DFT results

Calculations on Ta3TiC2 (space group Pm) with PBEsol (remark: without LO-TO splitting) yield a highest Γ-point phonon frequency of 689 1/cm.

With PET-MAD-S 1.6 (machine-learned potential), we obtain for HfRu2P2 (space group #139) (remark: without LO-TO splitting) a highest Γ-point phonon frequency of 547 1/cm.

Calculations on MnCu2Al (space group Fm-3m) (on the lattice of MnNi2Al) with r2SCAN (remark: without LO-TO splitting) yield a highest Γ-point phonon frequency of 324 1/cm.

With HSE06, we obtain for Au3GaBi2 (space group #139) (same cell size and shape as Au3SnBi2) (remark: without LO-TO splitting) a highest Γ-point phonon frequency of 142 1/cm.

With HSE06, we obtain for D022 tantalum trialuminide (space group #139) (under +2.25% shear between [100] and [001]) (remark: without LO-TO splitting) a highest Γ-point phonon frequency of 365 1/cm.

With r2SCAN, we obtain for SnSi4O9 (space group #5) (same cell size and shape as SnGe4O9) (remark: without LO-TO splitting) a highest Γ-point phonon frequency of 972 1/cm.

With MACE-MPA-0 (machine-learned potential), we obtain for LuTaN2O (space group #42) (remark: without LO-TO splitting) a highest Γ-point phonon frequency of 917 1/cm.

Calculations on BaScSe2 (space group #166) with PBEsol (remark: without LO-TO splitting) yield a highest Γ-point phonon frequency of 226 1/cm.

With r2SCAN, we obtain for Y2CuZnP2O2 (space group #115) (same cell size and shape as Y2CuZnAs2O2) (remark: without LO-TO splitting) a highest Γ-point phonon frequency of 528 1/cm.

Calculations on Mg2Cd3ZnTe6 (space group #115) with PBEsol (remark: without LO-TO splitting) yield a highest Γ-point phonon frequency of 283 1/cm.

With r2SCAN, we obtain for indium monoantimonide (+4.5% (111) biaxial strain) (remark: without LO-TO splitting) a highest Γ-point phonon frequency of 167 1/cm. Experimentally, unstrained InSb (zincblende, F-43m) has a highest zone-centre phonon of 179.6 cm⁻¹ (300 K, polarized micro-Raman).

With PBEsol, we obtain for InAl3Sb2As2 (space group #160) (same cell size and shape as InGa3Sb2As2) (remark: without LO-TO splitting) a highest Γ-point phonon frequency of 365 1/cm.

Calculations on MnOsAl (space group #129) with r2SCAN (remark: without LO-TO splitting) yield a highest Γ-point phonon frequency of 392 1/cm.

Calculations on Hf2S3Te (space group #156) with rVV10 (remark: without LO-TO splitting) yield a highest Γ-point phonon frequency of 307 1/cm.

Calculations on PNO2Br6 (space group #12) with HSE06+D3(BJ) (remark: without LO-TO splitting) yield a highest Γ-point phonon frequency of 2483 1/cm.

Calculations on AgMnAlTe3 (space group #8) with r2SCAN (remark: not the ground state; without LO-TO splitting) yield a highest Γ-point phonon frequency of 326 1/cm.

Calculations on GeAsSe (space group #52) (+1.5% (001) biaxial strain) with PET-MAD-S 1.6+D3(BJ) (machine-learned potential) (remark: without LO-TO splitting) yield a highest Γ-point phonon frequency of 307 1/cm.

Calculations on YPt2Li (space group #139) with PET-OMAD-S (machine-learned potential) (remark: without LO-TO splitting) yield a highest Γ-point phonon frequency of 391 1/cm.

With HISS, we obtain for Pd5AgSe (space group #123) (remark: without LO-TO splitting) a highest Γ-point phonon frequency of 221 1/cm.

With PET-MAD-S 1.6 (machine-learned potential), we obtain for Zr2Ti3VO2 (space group #44) (-1.2% axial strain in the [010] direction) (remark: without LO-TO splitting) a highest Γ-point phonon frequency of 530 1/cm.

Calculations on BaSn2O3 (space group #15) with vdW-DF2 (remark: without LO-TO splitting) yield a highest Γ-point phonon frequency of 506 1/cm.

Calculations on MgIr2Ga (space group #123) with HSE06 (remark: without LO-TO splitting) yield a highest Γ-point phonon frequency of 357 1/cm.

With PBEsol, we obtain for B2 RuAl (space group Pm-3m) (+1.5% shear strain between [001] and [110]) (remark: without LO-TO splitting) a highest Γ-point phonon frequency of 334 1/cm.

With PBEsol, we obtain for ScGaN2 (space group #10) (-2.4% (100) biaxial strain) (remark: without LO-TO splitting) a highest Γ-point phonon frequency of 711 1/cm.

Calculations on Pt2Mo-type MoNi2 (space group Immm) with r2SCAN (remark: without LO-TO splitting) yield a highest Γ-point phonon frequency of 258 1/cm.

With PBEsol0, we obtain for CuAlBr4 (space group I-4) (remark: without LO-TO splitting) a highest Γ-point phonon frequency of 396 1/cm.

Calculations on Pb3CdSe4 (space group C2/m) with GFN1-xTB (tight binding) (remark: without LO-TO splitting) yield a highest Γ-point phonon frequency of 177 1/cm.

Calculations on In2BiSbS4 (space group #10) with r2SCAN (remark: without LO-TO splitting) yield a highest Γ-point phonon frequency of 225 1/cm.

Calculations on MoAu3 (space group #166) (same cell size and shape as MoPd3) with MACE-MPA-0 (machine-learned potential) (remark: without LO-TO splitting) yield a highest Γ-point phonon frequency of 240 1/cm.

With rVV10, we obtain for Nb2PtS4Se2 (space group #156) (remark: without LO-TO splitting) a highest Γ-point phonon frequency of 358 1/cm.

With r2SCAN, we obtain for Sn2Si3 (space group Imm2) (at 1.5 GPa) (remark: without LO-TO splitting) a highest Γ-point phonon frequency of 448 1/cm.

Calculations on Mg2Cd2BeSe5 (space group #44) with HSE06 (remark: without LO-TO splitting) yield a highest Γ-point phonon frequency of 480 1/cm.